Calculated properties

- ScFeBa2AsO3 (P4/nmm): DFT (r2SCAN) m*_DOS (electrons) 1.5 m0, electron effective density of states (Nc) at 300 K 4.7e+19 per cm³, energy distance to the next-lowest conduction band with the same spin orientation 0.03 eV, hole effective mass mh* 1.6 m0, density-of-states mass md* for holes 1.9 m0, valence band effective density of states Nv at 300 K 6.7e+19 per cm³
- FeI3O9 (P63): DFT (r2SCAN) bulk modulus 34 GPa [expt.: bulk modulus 55 GPa (synchrotron powder X-ray diffraction)]
- Ir3HoB2 (P6/mmm), 193Ir Mössbauer resonance: DFT (r2SCAN) Ir isomer shift relative to Ir metal 0.03 mm/s
- C14H12CuN2O8S2 (P-1): r2SCAN+rVV10 net magnetic moment μ 0.03 μB per atom
- Bi3CmS6 (P21/m): r2SCAN+rVV10 average volume per atom 25.4 Å³/atom
- Ru5Zr2ScB2 (P4/mbm): DFT (r2SCAN) bare conduction-electron plasma energy Ep 3.20 eV, smallest principal Drude plasma energy ħω_p 2.76 eV, position of the lowest plasmon resonance 14.07 eV, solar absorptance at zero transmittance 44 %, visible light transmission (VLT) through a 10 nm film 24 %, width of the hyperbolic frequency range 0.00 eV
- Al6Ga2Mg (C2/m): DFT (r2SCAN) modulus of rigidity (G) 28.4 GPa, Young's modulus (Y) 75.8 GPa, Poisson's ratio σ 0.33, density 3.60 g/cm^3, bulk modulus of elasticity 76.2 GPa, universal anisotropic index 0.16
- Tl3Ce2VSe6 (C2/m): r2SCAN+rVV10 Ce spin moment magnitude (with SOC) 0.79 Bohr magnetons, V spin moment magnitude (with SOC) 2.26 Bohr magnetons, net μ_spin (SOC) 2.51 μB per formula unit
- Na5CuO2S (P4/mmm): DFT (r2SCAN) EFG Vzz (Cu) -9.46 ×10²¹ V/m², (Vxx − Vyy)/Vzz at the Cu site 0.00, Cu quadrupolar coupling magnitude 50.3 MHz, position of the highest-frequency peak in the copper NQR spectrum 25.2 MHz, EFG Vzz (O) 5.17 ×10²¹ V/m², (Vxx − Vyy)/Vzz at the O site 0.00
- CeB2C (R-3m): DFT (r2SCAN) number of electrons in occupied 5d states per Ce atom 2.0, Ce 5d-band center vs. EF (occupied states) -3.64 eV, number of electrons in occupied 4f states per Ce atom 1.0, Ce 4f-band center vs. EF (occupied states) -0.84 eV, number of electrons in occupied 2p states per B atom 2.3, B 2p-band center vs. EF (occupied states) -4.47 eV
- Ba6Rh2PtAg (R3): DFT (r2SCAN) calculated electronic band gap 0.00 eV
- RuMnTaZr (P4mm): DFT (r2SCAN) plasma frequency 3.57 eV, Fermi velocity vF (rms) 5.56 ×10⁵ m/s, electrical resistivity times electron MFP 23.9 ×10⁻¹⁶ Ω m², plasma frequency along the direction where it is lowest 3.27 eV, max. plasma freq. 3.71 eV, ρλ along the most favorable axis 22.8 ×10⁻¹⁶ Ω m²